Q: What does r²SCAN give for the barium platinum oxide Ba4PtO6 [R-3c]?
A: The volume is 17.5 Å³/atom.
In experiments on it, the volume is 17.26 Å³/atom (diffraction).

Q: What does r²SCAN give for calcite-type InBO3?
A: The volume is 10.5 Å³/atom.
As measured, InBO3 (R-3c) has a volume of 10.36 Å³/atom (296 K, diffraction).

Task: estimate the r²SCAN result for Sc3TaN4 [R-3m].
Answer: volume 11.1 Å³/atom

Task: estimate the r²SCAN result for TbFe8Al4 intermetallic [I4/mmm].
Answer: volume 14.0 Å³/atom

Task: estimate the r²SCAN result for the nickel gold antimonide NiAuSb2 [P-3m1].
Answer: volume 20.4 Å³/atom

Task: estimate the r²SCAN result for the erbium protactinium oxide ErPaO4 [P4/mmm].
Answer: volume 12.6 Å³/atom

Task: estimate the r2SCAN+rVV10 result for the lead thulium selenide PbTm2Se4 [I-42d].
Answer: volume 24.2 Å³/atom

Task: estimate the r²SCAN result for Ni2GeSi [P2_1/m].
Answer: volume 12.6 Å³/atom

Q: What does PBE0 give for the potassium sodium aluminum arsenide K2NaAlAs2 [Ibam]?
A: The volume is 27.3 Å³/atom.

Q: What does r²SCAN give for ScRhSb [Pnma]?
A: The volume is 19.2 Å³/atom.

Task: estimate the r²SCAN result for the calcium silver silicide Ca2AgSi3 [Fmmm].
Answer: volume 21.5 Å³/atom
As measured, Ca2AgSi3 (Fmmm) has a volume of 21.55 Å³/atom (diffraction).

Task: estimate the r²SCAN result for the indium gallium nitride In3GaN4 [Cm].
Answer: volume 14.5 Å³/atom

Q: What does r2SCAN+rVV10 give for the niobium carbide Nb54C [P4/mmm] (NM calculation)?
A: The volume is 17.7 Å³/atom.

Q: What does r2SCAN+rVV10 give for the potassium mercury nickel bromide K2Hg2NiBr8 [C2/m]?
A: The volume is 29.2 Å³/atom.

Q: What does r²SCAN give for N-phase NbNaO3?
A: The volume is 12.0 Å³/atom.
In experiments on it, the volume is 11.93 Å³/atom (84 K, diffraction).

Task: estimate the r2SCAN+rVV10 result for the lithium copper silver germanide Li4CuAgGe2 [R-3m].
Answer: volume 14.0 Å³/atom

Q: What does HSE06 give for Y2Ga3Al3B8O24 [P1]?
A: The volume is 9.3 Å³/atom.

Q: What does r2SCAN+U give for the cesium tungsten fluoride Cs2WF7 [Pnma]?
A: The volume is 20.3 Å³/atom.

Q: What does r2SCAN+U give for Ba16Co15TiO48 [P-1]?
A: The volume is 13.4 Å³/atom.

Task: estimate the r2SCANh result for BiGa26N27 [Fm-3m].
Answer: volume 9.6 Å³/atom

Q: What does r2SCAN+U give for the calcium manganese oxide Ca3MnO4 [C2/m]?
A: The volume is 13.0 Å³/atom.

Task: estimate the r2SCAN+rVV10 result for Ga2GeSiSb2 [P3m1].
Answer: volume 26.0 Å³/atom

Q: What does HSE06 give for the strontium aluminum sulfide SrAl2S4 [Fddd]?
A: The volume is 23.5 Å³/atom.

Task: estimate the r²SCAN result for Y5Si2Te2 [Cmce].
Answer: volume 25.9 Å³/atom